DFT results

Task: estimate the r2SCAN+rVV10 result for N<sub>2</sub>S<sub>3</sub>O [No. 9].
Answer: elastic shear modulus 6 GPa and elastic modulus 15 GPa

Task: estimate the DFT (r2SCAN) result for an interstitial boron atom (B<sub>i</sub>) in Hf<sub>5</sub>CN<sub>4</sub> [No. 166] (remark: with one N atom pushed out of its site).
Answer: single-atom boron binding energy in the host -2.86 eV and ΔV<sub>rel</sub>(B_i) 14.1 Å3

Q: What does r2SCAN+U give for CaV2O4 [P21/c]?
A: The bulk elastic modulus is 183 GPa.

Task: estimate the DFT (r2SCAN) result for the (201) surface of YFe3Al2 [Cmmm].
Answer: work function Φ 3.95 eV

Q: What does DFT (r2SCAN) give for CaZrNi2As2 [P63/mmc]?
A: The bulk elastic modulus is 109 GPa.

Task: estimate the r2SCAN+rVV10 result for ZrSrO<sub>3</sub> [No. 62].
Answer: volume 13.8 Å3/atom
Measurements on it find a volume of 13.79 Å³/atom (diffraction).

Task: estimate the hybrid DFT (HSE06) result for Ba3Ti2O7 [I4/mmm].
Answer: E<sub>form</sub> -3.15 eV/atom

Q: What does DFT (r2SCAN) give for Pb2Lu2O7 [Fd-3m]?
A: The E<sub>form</sub> is -2.25 eV/atom.

Task: estimate the r2SCAN+U with 0 eV on Mo result for the (100) surface of YMoO3 [Pnma] (on: anion, u: Mo 0).
Answer: adsorption energy of atomic hydrogen on a surface anion 0.08 eV

Task: estimate the hybrid DFT (HSE06) result for Suzuki-type MgLi<sub>6</sub>Cl<sub>8</sub> [No. 225].
Answer: calculated direct band gap 7.58 eV

Task: estimate the hybrid DFT (HSE06) result for Rb2Pb2Te3 [Pnma].
Answer: calculated direct band gap 1.65 eV

Q: What does DFT (r2SCAN) give for GaCo<sub>5</sub>Mn<sub>6</sub> [No. 156]?
A: The magnetization M is 1.55 μB/atom.

Task: estimate the hybrid DFT (HSE06) result for Li7TaO6 [R3].
Answer: calculated direct band gap 6.35 eV and calculated E<sub>g</sub> (with SOC) 6.08 eV

Q: What does DFT (r2SCAN) give for Ag<sub>2</sub>P<sub>2</sub>O<sub>7</sub> [No. 12]?
A: The bulk elastic modulus is 86 GPa.

Task: estimate the G0W0 with spin-orbit coupling result for chalcopyrite AlAgS<sub>2</sub>.
Answer: calculated band gap 3.44 eV
Experiment gives AlAgS2 (I-42d) a band gap of 3.13 eV (single crystal, room-temperature gap).

Q: What does the study of adsorption in HSE06+D4 (starting from r2SCAN+rVV10's structures) give for the (001) facet of MnTa$_{4}$C$_{2}$S$_{4}$ [P2/m, monoclinic]?
A: The HSE06-D4 adsorption energy of CO is -0.96 eV.